Calculations on Cu4Sn (I4/m) with r2SCAN+SOC yield a DOS near E_F (about ±0.4 eV) of 0.247 states/eV per atom. With WC, we obtain for cubic Sc6Al2CN (#225) (uniaxial strain ε = -1.2% along [111]) a DOS near E_F (about ±0.2 eV) of 0.334 states/eV per atom. Calculations on CrB-type calcium monosilicide (#63) (uniaxial strain ε = -1% along [100]) with HSE06 (remark: without LO-TO splitting) yield an ω_max(Γ) of 388 cm⁻¹. In experiments on CaSi (Cmcm), the highest zone-centre phonon is 355.9 cm⁻¹ (film, micro-Raman at room temperature). Calculations on La3AuAl3Si2 (P-62m) with MS1 yield an E_form of -0.7 eV/atom. With RPA@PBEsol, we obtain for tetragonal ZrTaRu2 (#123) (remark: doubtful: it includes the strain energy of another functional's geometry) an E_form of -0.5 eV/atom. Calculations on cubic HfIrCo4 (#216) with SevenNet-l3i5 (machine-learned potential) yield an E_form of -0.3 eV/atom. Calculations on trigonal magnesium telluromolybdate (MgMoTeO6) (#149) with HSEsol (remark: without LO-TO splitting) yield an ω_max(Γ) of 750 cm⁻¹. With PBE0-1/3, we obtain for monoclinic KBr2 (#12) a lowest ω_opt(Γ) (< 0 if imaginary) of 29.53 cm⁻¹.